{"formula": "hexagonal ZnS", "case": "(10-10)-oriented surface, 13.1 Å slab", "lab value": "ZnS (phase not stated): electron affinity = 3.9 eV (300 K)", "xc": "PBE+D3", "CBM depth below vacuum [eV]": 3.60}
{"formula": "chalcopyrite CuInSe2", "sg": "I-42d", "case": "(110) surface, 4.1 Å film", "lab value": "CuInSe2 (chalcopyrite, I-42d): electron affinity = 4.58 eV (300 K)", "xc": "LDA", "CBM depth below vacuum [eV]": 4.27}
{"formula": "lithium iron arsenide LiFeAs", "sg": "P4/nmm, #129", "case": "neutral Li vacancy, 24-atom supercell", "xc": "SCAN", "D(E) averaged from about 0.4 eV below to about 0.4 eV above E_F [states/eV per atom]": 0.603, "near-E_F spin polarization [%]": 11.18, "total magnetization of the cell [μB]": 14.91, "highest spin moment of any atom [μB]": 2.017}
{"formula": "MnFeNi2", "sg": "P4/mmm", "case": "Cu substituting for Ni, 12.5% Cu", "xc": "LDA", "D(E) averaged from about 0.4 eV below to about 0.4 eV above E_F [states/eV per atom]": 1.061, "near-E_F spin polarization [%]": -25.92, "total magnetization of the cell [μB]": 28.67, "highest spin moment of any atom [μB]": 3.165}
{"formula": "lithium antimonide Li3Sb", "sg": "Fm-3m, #225", "case": "neutral Li vacancy (next to 8 Li), 32-atom supercell", "xc": "PBE", "remark": "doubtful: the moment doesn't fit the electron count, so bands are partly filled on this k-mesh", "total magnetization of the cell [μB]": 0.736, "highest spin moment of any atom [μB]": 0.038}
{"formula": "TiRh", "sg": "P-6m2", "case": "(11-20) surface, 5.7 Å film", "xc": "PBEsol", "γ_surf [J/m²]": 1.92}
{"formula": "half-Heusler ScNiSb", "sg": "F-43m, #216", "lab value": "band gap = 0.38 eV (Arrhenius fit of resistivity)", "xc": "r2SCAN", "computed widest DOS gap near the Fermi level E_F [eV]": 0.356, "computed energy of the lowest unoccupied state relative to the highest occupied state [eV]": 0.356}
{"formula": "FeCu3 intermetallic", "sg": "P4/mmm, #123", "xc": "SevenNet-l3i5 (machine-learned potential)", "remark": "without LO-TO splitting", "highest phonon wavenumber at q = 0 (without LO–TO splitting) [1/cm]": 271}
{"formula": "ordered CdS0.75Se0.25", "sg": "P3m1, #156", "case": "N-on-S substitution (site 3 of 3), 1 of 12 replaced", "xc": "PBEsol", "remark": "doubtful", "computed widest DOS gap near the Fermi level E_F [eV]": 0.707}
{"formula": "BiSbS3", "sg": "R3m", "case": "sheet, 1 layer", "xc": "PBE+D3", "remark": "doubtful", "CBM depth below vacuum [eV]": 5.18}
{"formula": "WMoVS6", "sg": "Cm", "xc": "r²SCAN+D3(BJ)", "lattice parameter a [Å]": 12.12, "lattice constant b [Å]": 3.174, "unit-cell edge length c [Å]": 9.468, "ρ [g/cm^3]": 5.526, "mean NN distance [Å]": 2.368, "interaxial angle β in the conventional cell [°]": 120.4}
{"formula": "AuAsO4", "sg": "C2/c, #15", "xc": "PBE", "mean nearest-neighbour (NN) distance of arsenic for a coordination number of 4 [Å]": 1.739}
{"formula": "SnSi5", "sg": "P3m1", "case": "Bi substituting for Sn, 1 in 4", "xc": "PBEsol", "ΔE_sub [eV]": 0.95}
{"formula": "Fe3CoNi3 intermetallic", "sg": "Imm2, #44", "xc": "MACE-MPA-0 (machine-learned potential)", "volume [Å3/atom]": 11.4}
{"formula": "cobalt nickel silicide CoNiSi4", "sg": "P4/mmm, #123", "case": "(101)-oriented surface, 9.2 Å slab", "xc": "PBEsol", "mean NN distance [Å]": 2.288, "height difference between the highest and lowest nuclei in the film [Å]": 7.619, "shortest interatomic distance [Å]": 2.261}
{"formula": "calcium iron cobalt phosphide CaFeCoP2", "sg": "I-4m2, #119", "case": "(100)-oriented surface, 5.7 Å slab", "xc": "PBE+D2", "remark": "doubtful", "D(E) averaged from about 0.2 eV below to about 0.2 eV above E_F [states/eV per atom]": 0.948}